DFT results

According to r2SCAN meta-GGA, elpasolite cesium silver antimony chloride has a calculated band-gap energy of 1.6 eV.

In experiments on Ti2GeC (P63/mmc), the bulk modulus is 211 GPa (298 K, compression). According to r2SCAN0, Ti2GeC MAX phase has a bulk elastic modulus of 182 GPa.

In experiments on ZrB2 (P6/mmm), the bulk modulus is 240.1 GPa (single crystal, 300 K, rectangular parallelepiped resonance). According to r2SCAN+D4, AlB2-type ZrB2 [P6/mmm] has a bulk elastic modulus of 247 GPa.

In experiments on Cr2GeC (P63/mmc), the shear modulus is 80 GPa (211 MAX phase), the Young's modulus is 208 GPa (211 MAX phase) and the Poisson's ratio is 0.29 (211 MAX phase). At the HSE06 hybrid DFT level, Cr2GeC MAX phase [P63/mmc] shows a G (polycrystalline average) of 99.0 GPa, an aggregate Young's modulus of 245 GPa, a ν_iso of 0.236, an elastic constant C11 of 301 GPa, an elastic constant C12 of 118 GPa and an elastic constant C13 of 76.3 GPa.